With DFT (r2SCAN), we obtain for L10 FePt (+3% uniaxial deformation along [100]) an average DOS within approximately ±0.2 eV of the Fermi level of 0.658 states/eV per atom, a mean Fermi velocity ⟨vF⟩ of 4.886 10⁵ m/s, a spin polarization around the Fermi energy of -62.21 %, a maximum site-projected spin moment of 3.328 μ_B and a uniaxial stress (+ tensile, − compressive) of 6.912 GPa. Experiment gives FePt (P4/mmm) an ordered moment of 2.8 μB (for Fe, by neutron diffraction, on a bulk sample).
With optB88-vdW, we obtain for WTlOBr4 in C2/m, #12 (biaxially strained by +1.6% in the (100) plane) an average DOS within approximately ±0.2 eV of the Fermi level of 0.894 states/eV per atom.
With r2SCAN+D3(BJ), we obtain for TiPtSSe3 in P3m1, #156 an average DOS within approximately ±0.2 eV of the Fermi level of 0.210 states/eV per atom.
With optB88-vdW, we obtain for Y2CuPd in Fm-3m, #225 an average DOS within approximately ±0.2 eV of the Fermi level of 0.702 states/eV per atom and a mean Fermi velocity ⟨vF⟩ of 5.128 10⁵ m/s.
Calculations on Ru2C in Pnnm, #58 (constrained to the Co2C lattice) with DFT (r2SCAN) yield an average DOS within approximately ±0.2 eV of the Fermi level of 0.787 states/eV per atom.
With BEEF-vdW, we obtain for Co2IrZn in P4/mmm, #123 an average DOS within approximately ±0.2 eV of the Fermi level of 1.544 states/eV per atom, a mean Fermi velocity ⟨vF⟩ of 2.142 10⁵ m/s, a spin polarization around the Fermi energy of -71.67 % and a maximum site-projected spin moment of 1.791 μ_B.
Calculations on FrPdSe2 in Cmcm, #63 with DFT-PBEsol yield an average DOS within approximately ±0.2 eV of the Fermi level of 0.843 states/eV per atom.
With hybrid DFT (HSE06), we obtain for CaLa2AuAl3Ge2 in Amm2, #38 an average DOS within approximately ±0.2 eV of the Fermi level of 0.345 states/eV per atom.
With DFT (r2SCAN), we obtain for YRhC2 in Amm2, #38 (+1% uniaxial deformation along [010]) an average DOS within approximately ±0.2 eV of the Fermi level of 0.185 states/eV per atom, an energy relative to the unstrained structure of 0.869 meV per atom and a uniaxial stress (+ tensile, − compressive) of 2.075 GPa.
With DFT (LDA), we obtain for Ti3Ru in Immm, #71 (biaxially strained by +1% in the (001) plane) an average DOS within approximately ±0.2 eV of the Fermi level of 1.157 states/eV per atom and a mean Fermi velocity ⟨vF⟩ of 2.574 10⁵ m/s.
With vdW-DF2, we obtain for LaFe2P2 in I4/mmm, #139 (at 6 GPa) an average DOS within approximately ±0.2 eV of the Fermi level of 0.777 states/eV per atom.
Calculations on TiRhAg2 in I4/mmm, #139 (at 4.5 GPa) with DFT (LDA) yield an average DOS within approximately ±0.2 eV of the Fermi level of 0.406 states/eV per atom and a mean Fermi velocity ⟨vF⟩ of 4.184 10⁵ m/s.
With DFT (r2SCAN), we obtain for Ti2Mo in Fmmm an average DOS within approximately ±0.2 eV of the Fermi level of 1.303 states/eV per atom, a mean Fermi velocity ⟨vF⟩ of 2.738 10⁵ m/s, a direction-averaged Drude plasma frequency of 4.648 eV and a bulk resistivity × MFP, directional mean of 7.836 10⁻¹⁶ Ω m².
Calculations on Nb7Au in P4/mmm, #123 with AM05 yield an average DOS within approximately ±0.2 eV of the Fermi level of 0.871 states/eV per atom.
Calculations on Mg3Hf4Zr2 in P-1, #2 (at 3 GPa) with SG4 yield an average DOS within approximately ±0.2 eV of the Fermi level of 0.580 states/eV per atom.
With r2SCAN+rVV10, we obtain for Sc2AlGa in P4/mmm, #123 an average DOS within approximately ±0.2 eV of the Fermi level of 0.392 states/eV per atom and a mean Fermi velocity ⟨vF⟩ of 4.342 10⁵ m/s.
With hybrid DFT (HSE06), we obtain for Zn2Ga in P-3m1, #164 (remark: doubtful: the k-mesh, or the interpolation on it, may be too coarse) an average DOS within approximately ±0.2 eV of the Fermi level of 0.207 states/eV per atom and a mean Fermi velocity ⟨vF⟩ of 12.35 10⁵ m/s.
With DFT-PBEsol, we obtain for Ba2SnSbO6 in Fm-3m, #225 an average DOS within approximately ±0.2 eV of the Fermi level of 0.084 states/eV per atom, a G_VRH of 84.14 GPa, a Young's modulus E in the Hill approximation of 211.3 GPa, an elastic constant C11 of 272.0 GPa, an elastic constant C12 of 80.11 GPa and an elastic constant C44 of 77.07 GPa.
With DFT-PBEsol, we obtain for MgSr2Zn in P4/mmm an average DOS within approximately ±0.2 eV of the Fermi level of 0.715 states/eV per atom, a mean Fermi velocity ⟨vF⟩ of 4.078 10⁵ m/s, a G_VRH of 15.91 GPa, a Young's modulus E in the Hill approximation of 39.18 GPa, an elastic constant C11 of 40.53 GPa and an elastic constant C12 of 15.33 GPa.
With DFT-PBEsol, we obtain for D019 YMg3 an average DOS within approximately ±0.2 eV of the Fermi level of 0.843 states/eV per atom.
Calculations on LuAu4 in I4/mmm, #139 with DFT (r2SCAN) yield an average DOS within approximately ±0.2 eV of the Fermi level of 0.355 states/eV per atom, a G_VRH of 29.61 GPa, a Young's modulus E in the Hill approximation of 82.28 GPa, an elastic constant C11 of 149.0 GPa, an elastic constant C12 of 111.2 GPa and an elastic constant C13 of 107.1 GPa.
With hybrid DFT (HSE06), we obtain for Ti3Ir2PdAl3 in P-62m, #189 an average DOS within approximately ±0.2 eV of the Fermi level of 0.141 states/eV per atom, a G_VRH of 96.47 GPa, a Young's modulus E in the Hill approximation of 246.9 GPa, an elastic constant C11 of 322.3 GPa, an elastic constant C12 of 145.0 GPa and an elastic constant C13 of 119.0 GPa.
With hybrid DFT (HSE06), we obtain for TiWZn4 in F-43m, #216 an average DOS within approximately ±0.2 eV of the Fermi level of 0.375 states/eV per atom.
With LAK, we obtain for Au2Cu3 in I4/mmm, #139 an average DOS within approximately ±0.2 eV of the Fermi level of 0.271 states/eV per atom.
With hybrid DFT (HSE06), we obtain for Zr2Si2TeSe in P4mm, #99 (biaxially strained by +1% in the (110) plane) an average DOS within approximately ±0.2 eV of the Fermi level of 0.107 states/eV per atom, an energy relative to the unstrained structure of 1.946 meV per atom and a ⟨σ∥⟩ (tension positive) of 1.530 GPa.
Calculations on BaAg2Ge2 in I4/mmm, #139 with HSE12s+SOC yield an average DOS within approximately ±0.2 eV of the Fermi level of 0.331 states/eV per atom.
With TPSS, we obtain for Ga4NP2Sb in P-4m2, #115 an average DOS within approximately ±0.2 eV of the Fermi level of 0.108 states/eV per atom.
With hybrid DFT (HSE06), we obtain for SrAuIn2Ge in I4mm, #107 (-0.5% uniaxial deformation along [110]) an average DOS within approximately ±0.2 eV of the Fermi level of 0.215 states/eV per atom, an energy relative to the unstrained structure of 0.157 meV per atom and a uniaxial stress (+ tensile, − compressive) of -0.396 GPa.
With SOGGA, we obtain for MoNi2 in C2/c, #15 an average DOS within approximately ±0.2 eV of the Fermi level of 0.806 states/eV per atom.
With r2SCAN+D3(BJ)-ATM, we obtain for ZrNbWPd in Immm, #71 (+2% uniaxial deformation along [010]) an average DOS within approximately ±0.2 eV of the Fermi level of 0.801 states/eV per atom, an energy relative to the unstrained structure of 3.225 meV per atom and a uniaxial stress (+ tensile, − compressive) of 2.902 GPa.
With DFT-PBEsol, we obtain for Mg3RhCu2 in P4/mmm, #123 an average DOS within approximately ±0.2 eV of the Fermi level of 0.328 states/eV per atom, a G_VRH of 41.69 GPa, a Young's modulus E in the Hill approximation of 108.2 GPa, an elastic constant C11 of 118.2 GPa, an elastic constant C12 of 81.65 GPa and an elastic constant C13 of 74.71 GPa.
With r2SCAN+D3(BJ), we obtain for Sr2LuWO6 in C2/m, #12 (strained +4.5% in shear between [100] and [010]) an average DOS within approximately ±0.2 eV of the Fermi level of 0.354 states/eV per atom, an energy relative to the unstrained structure of 3.979 meV per atom and a τ of 2.351 GPa.